Crystal, Symmetry, Functional, Result, experiment
Bi2 O5 Sr2, No. 62, r²SCAN+D4, cell parameter a 14.287 Å; lattice parameter b 6.171 Å; c-axis length 7.638 Å, "a = 14.307 Å (powder XRD, on the paper's own axes)"
half-Heusler HfPdSn, -, MS2, cell parameter a 6.281 Å, a = 6.299 Å (diffraction)
Na3AlF6, P21/c, DFT-PBE, electronic contribution to the dielectric constant 1.88, -
Ag2 Ba1 S4 Sn1, No. 23, revPBE, formation energy -0.75 eV/atom, -